We ran HSE06 hybrid DFT on the ordered HgSe0.5Te0.5(110) surface (Pmn2_1) (4.0 Å film) and found that its calculated minimum direct band gap is 2.644 eV.

When Rb2SrZn2SeS3 (Cm) is calculated with HLE16, the calculated energy band gap is 3.51 eV.

We ran HISS on the Mg(Ti) defect in La3TiSb5 (P6_3/mcm) (1 in 4) and found that its density of states within about 0.4 eV of the Fermi energy is 0.280 states/eV per atom.

When Mg3Zn3S5Se (Cm) is calculated with PET-OMat-S (machine-learned potential), the minimum optical phonon frequency ω_min at the Γ point (imaginary modes negative) is 69.58 cm-1.

We ran r2SCAN meta-GGA on the neutral v(Mg) defect in Ca2MgAu (P4/mmm) (32-atom cell) and found that its density of states within about 0.4 eV of the Fermi energy is 0.664 states/eV per atom.

When the CdZn2Se3(010) surface (Cc) (18.4 Å film) is calculated with r2SCAN meta-GGA, the calculated minimum direct band gap is 1.802 eV.

We ran DFT (PBEsol) on the Cr(W) defect in Rh2WO6 (P4_2/mnm) (1 in 4) and found that its density of states within about 0.4 eV of the Fermi energy is 0.346 states/eV per atom, its spin polarization near the Fermi level is 12.29 %, its net magnetic moment of the simulation cell (spin only) is 0.444 μ_B and its maximum local spin moment is 1.448 μ_B.

When Ga2PAs (P1) is calculated with HSE06 hybrid DFT, the calculated widest band gap in the vicinity of the Fermi level is 2.017 eV and the calculated energy gap between occupied and unoccupied states is 2.017 eV. In the lab, Ga2PAs (alloy, F-43m) shows a band gap of 2.0 eV (300 K).

When TaSeTe (P3m1) is calculated with HSE06+D3(BJ) (remark: doubtful: it includes the strain energy of another functional's geometry), the E_form is -0.61 eV per atom.

When the neutral v(Ge) defect (site 3 of 7) in Ge11Si (R3) (48-atom cell) is calculated with r2SCAN meta-GGA, the average displacement of first-nearest-neighbor atoms away from the defect site is -0.316 Å and the maximum atomic displacement in the host lattice is 0.347 Å.

We ran WC on the La3Al2Sn2(100) surface (Immm) (11.0 Å film) and found that its work function φ is 3.17 eV.

When ordered In0.6Ga0.4Te (I4/mmm) is calculated with DFT (PBEsol), the incompressibility is 50 GPa.

We ran DFT (PBEsol) on TiRhAs (P-62m) (remark: without LO-TO splitting) and found that its maximum zone-center phonon frequency (no LO-TO splitting) is 277 cm-1.

We ran HSE06 hybrid DFT on Nb9Ni2Pt16 (C2/m) (middle pair) and found that its density of states within about 0.4 eV of the Fermi energy is 0.455 states/eV per atom.

When Ag4SnSe5 (I4/m) is calculated with DFT (PBEsol), the density of states within about 0.2 eV of the Fermi energy is 0.462 states/eV per atom, the Hill-averaged shear modulus G_H is 24.76 GPa, the Young's modulus (Voigt–Reuss–Hill average) is 67.04 GPa, the elastic tensor component C11 is 118.1 GPa, the elastic tensor component C12 is 54.66 GPa and the elastic tensor component C13 is 49.03 GPa.

We ran DFT (PBEsol) on Nb5V (C2/m) and found that its incompressibility is 182 GPa.